Computed values

wurtzite GaN [P63mc] (+3% biaxial strain in the (0001) plane) was studied in DFT-LDA, where its cell volume per atom equals 11.7 Å^3/atom. When unstrained GaN (P63mc) is measured, the volume is 11.52 Å³/atom (diffraction).
Cr1 Nb1 S4 [No. 187] (+0.5% biaxial strain in the (0001) plane) was studied in rev-vdW-DF2 (remark: doubtful), where its cell volume per atom equals 18.0 Å^3/atom.